Q: What does DFT (r2SCAN) give for HfRh4Zn2Sn (space group P4/mmm)?
A: The atomic volume is 15.0 Å^3/atom.

Task: estimate the DFT (r2SCAN) result for BaAuGe (space group P-6m2).
Answer: interband imaginary permittivity ε″ at 3 eV 3.2 and interband imaginary permittivity ε″ at 5 eV 7.2

Q: What does DFT (r2SCAN) give for Gd2W2O9 (space group P-1)?
A: The me* at 24° from [1−10] is 2.7 mₑ, the electron m* at 16° relative to the c axis is 5.5 mₑ and the me* at 15° from [110] is 21 mₑ.

Q: What does DFT (r2SCAN) give for TiZnAl (space group P-6m2)?
A: The atomic volume is 15.3 Å^3/atom.

Task: estimate the r2SCAN+U result for SrV2O(PO4)2 (space group Pnma).
Answer: strontium electric field gradient (Vzz) 4.25 ×10²¹ V/m², ηQ(Sr) 0.09, magnitude of CQ(Sr) 31.3 MHz and highest Sr NQR frequency 5.22 MHz

Q: What does DFT (r2SCAN) give for Sr2LaGaO5 (space group Fmmm)?
A: The effective hole mass parallel to a is 0.42 mₑ, the hole effective mass along b is 4.0 mₑ and the c-axis hole effective mass is 9.4 mₑ.

Task: estimate the DFT (r2SCAN) result for MgMn6Sn6 (space group P6/mmm) (remark: metallic, and in good metals electrons carry most of the heat).
Answer: ratio of bulk to shear moduli (K/G) 1.46, longitudinal acoustic velocity 4.10 km/s, transverse sound velocity 2.46 km/s, Debye sound velocity vD 2.72 km/s, Debye temperature 303 K and minimum lattice thermal conductivity 0.70 W m⁻¹ K⁻¹
Experimentally, MgMn6Sn6 (P6/mmm) has a Debye temperature of 313 K (single crystal, calorimetric, T^3 term of the heat capacity).

Q: What does hybrid DFT (HSE06) give for ordered TlI0.2Br0.8 (space group I4/mmm)?
A: The calculated minimum vertical gap between the valence and conduction bands is 2.26 eV, the calculated fundamental gap including spin–orbit effects is 1.99 eV and the calculated lowest direct bandgap including spin-orbit interaction is 1.99 eV.